When MoTaCN (Imm2) is calculated with MACE-MPA-0 (machine-learned potential) (remark: without LO-TO splitting), the highest optical phonon frequency at Γ is 492 cm^-1.

When intermetallic Y2ZnPd3 (R-3m) is calculated with HSE06 (remark: without LO-TO splitting), the highest optical phonon frequency at Γ is 249 cm^-1.

When Ta2Pd (I4/mmm) is calculated with r²SCAN (remark: without LO-TO splitting), the highest optical phonon frequency at Γ is 173 cm^-1.

We ran PBEsol on intermetallic CuSnBi (P63mc) (at a pressure of 4 GPa) (remark: without LO-TO splitting) and found that its highest optical phonon frequency at Γ is 188 cm^-1.

We ran PBEsol on ordered CdS0.25Se0.75 (Pmmm) (lattice parameters set to Sn4SSe3 values) (remark: without LO-TO splitting) and found that its highest optical phonon frequency at Γ is 148 cm^-1.

We ran SevenNet-0 (machine-learned potential) on Al4AsO3 (I4/mmm) (remark: without LO-TO splitting) and found that its highest optical phonon frequency at Γ is 665 cm^-1.

We ran PBEsol on Cs2PdTe2 (cesium palladium telluride) (Immm) (remark: without LO-TO splitting) and found that its highest optical phonon frequency at Γ is 200 cm^-1.

When CdPb3SSeTe2 (Cm) is calculated with PET-MAD-S 1.6 (machine-learned potential) (remark: without LO-TO splitting), the highest optical phonon frequency at Γ is 227 cm^-1.

We ran MACE-MPA-0 (machine-learned potential) on PtSbTe (Pmn21) (remark: without LO-TO splitting) and found that its highest optical phonon frequency at Γ is 168 cm^-1.

We ran MACE-MPA-0 (machine-learned potential) on MgZr3N (magnesium zirconium nitride) (Pmmm) (at a pressure of 8 GPa) (remark: without LO-TO splitting) and found that its highest optical phonon frequency at Γ is 495 cm^-1.

When cadmoselite (CdSe) (+1% equibiaxial strain in (10-10)) is calculated with PBEsol (remark: without LO-TO splitting), the highest optical phonon frequency at Γ is 181 cm^-1.

We ran PBEsol on HfSH2 (R3m) (remark: without LO-TO splitting) and found that its highest optical phonon frequency at Γ is 1463 cm^-1.

When SrGaInS4 (strontium gallium indium sulfide) (P4/nbm) is calculated with HSE06 (remark: without LO-TO splitting), the highest optical phonon frequency at Γ is 380 cm^-1.

We ran rVV10 on intermetallic NiPtAl2 (P4/mmm) (+0.8% [001] uniaxial strain) (remark: without LO-TO splitting) and found that its highest optical phonon frequency at Γ is 323 cm^-1.

We ran PET-OMat-S (machine-learned potential) on ordered ZnS0.25Te0.75 (Cm) (remark: without LO-TO splitting) and found that its highest optical phonon frequency at Γ is 271 cm^-1.

When La2AuAg3 (Pmm2) (at 2 GPa) is calculated with HSE06 (remark: without LO-TO splitting), the highest optical phonon frequency at Γ is 161 cm^-1.

We ran PET-MAD-S 1.6 (machine-learned potential) on Ca3Zn2P4 (calcium zinc phosphide) (C2/m) (remark: without LO-TO splitting) and found that its highest optical phonon frequency at Γ is 420 cm^-1.

When PbGe2SeTe2 (P3m1) is calculated with rVV10 (remark: without LO-TO splitting), the highest optical phonon frequency at Γ is 165 cm^-1.

When VZr2Se3Te3 (P3m1) is calculated with rVV10 (remark: without LO-TO splitting), the highest optical phonon frequency at Γ is 244 cm^-1.

When Pt6ZnSb (platinum zinc antimonide) (Fm-3m) is calculated with r²SCAN (remark: without LO-TO splitting), the highest optical phonon frequency at Γ is 194 cm^-1.

When α-N (Pa-3) (at a pressure of 2 GPa) is calculated with LDA (remark: without LO-TO splitting), the highest optical phonon frequency at Γ is 2407 cm^-1. Experimentally, N2 (Pa-3) at ambient pressure has a highest zone-centre phonon of 2328 cm⁻¹ (Raman).

When WCuNi2 (I-4m2) (on the lattice of WPtNi2) is calculated with MACE-MPA-0 (machine-learned potential) (remark: without LO-TO splitting), the highest optical phonon frequency at Γ is 199 cm^-1.

When intermetallic TiRh5 (Cmmm) (+2% [001] uniaxial strain) is calculated with PBEsol (remark: without LO-TO splitting), the highest optical phonon frequency at Γ is 260 cm^-1.

When orthorhombic Sb2Se3 (Pnma) (-2% uniaxial strain along [001]) is calculated with HSE06+D3 (remark: without LO-TO splitting), the highest optical phonon frequency at Γ is 240 cm^-1. As measured, Sb2Se3 (Pnma) has a highest zone-centre phonon of 213 cm⁻¹ (at 300 K, by Raman spectroscopy, on a single crystal).

When CrB-type YSi (Cmcm) is calculated with LDA (remark: without LO-TO splitting), the highest optical phonon frequency at Γ is 357 cm^-1.

When Al3GaBAs5 (R3m) (-0.75% equibiaxial strain in (0001)) is calculated with PBEsol (remark: without LO-TO splitting), the highest optical phonon frequency at Γ is 624 cm^-1.

When Sr2CaGaN3 (strontium calcium gallium nitride) (P4/mmm) (shear strain of +5.4% between the [110] and [001] directions) is calculated with r²SCAN (remark: without LO-TO splitting), the highest optical phonon frequency at Γ is 827 cm^-1.

We ran r²SCAN on SiGe (Imm2) (-2.4% biaxial strain in the (001) plane, other dimensions held) (remark: without LO-TO splitting) and found that its highest optical phonon frequency at Γ is 498 cm^-1. Experiment gives Si0.5Ge0.5 (diamond-type random alloy, Fd-3m) a highest zone-centre phonon of 490 cm⁻¹ (film, 300 K, Raman scattering).

We ran PBEsol on intermetallic TiCu5 (Cmmm) (remark: without LO-TO splitting) and found that its highest optical phonon frequency at Γ is 264 cm^-1.

When Ba2TiMnSe6 (barium titanium manganese selenide) (P-3m1) (+2.25% equibiaxial strain in (0001)) is calculated with r²SCAN (remark: not the ground state; without LO-TO splitting), the highest optical phonon frequency at Γ is 301 cm^-1.

When La3CuSnSe7 (P63) (-1.5% uniaxial strain along [11-20]) is calculated with r²SCAN (remark: without LO-TO splitting), the highest optical phonon frequency at Γ is 257 cm^-1.

When VMoF6 (R-3) (+2.25% uniaxial strain along [11-20], other dimensions held) is calculated with HISS (remark: without LO-TO splitting), the highest optical phonon frequency at Γ is 660 cm^-1.